Computed values

According to DD-r2SCANH, orthorhombic Ca₃Ti₂O₇ (Cmc2₁) has a theoretical VBM–CBM gap of 4.72 eV. As measured, Ca3Ti2O7 (Cmc21) has a band gap of 3.94 eV (single crystal, 300 K, optical absorption).
According to r2SCAN, LuB3O6 (R3c) has an atomic volume of 10.9 Å^3/atom.
At the HSE06 level, triclinic Y₃Cu₈MgO₁₆ (P1) shows a crystallographic density Dx of 5.91 g/cm³ and an energy above the convex hull of competing phases of 63 meV atom⁻¹.
According to isotropic Eliashberg theory in PBEsol, with spin-orbit coupling, tetragonal HfZr₂TiReOs₃ (P4mm) has a Tc (iso. Eliashberg, w/ SOC) of 0.3 K.